First-principles data

Compound	Symmetry	System	measured	Theory	Calculated band gap [eV]
Ti$_5$Co	Cmmm, no. 65	-	-	AM05	0.0
WP2	C2/m	-1.5% uniaxial strain along [100]	unstrained WP2 (Cmc21): band gap 0 eV (a metal, no gap)	vdW-DF-cx	0.0
In$_4$AlGaN$_6$	Pm, no. 6	-	-	SOGGA11	0.4
PdNi$_2$Ge$_4$	R-3m, no. 166	-	-	r²SCAN+rVV10	0.0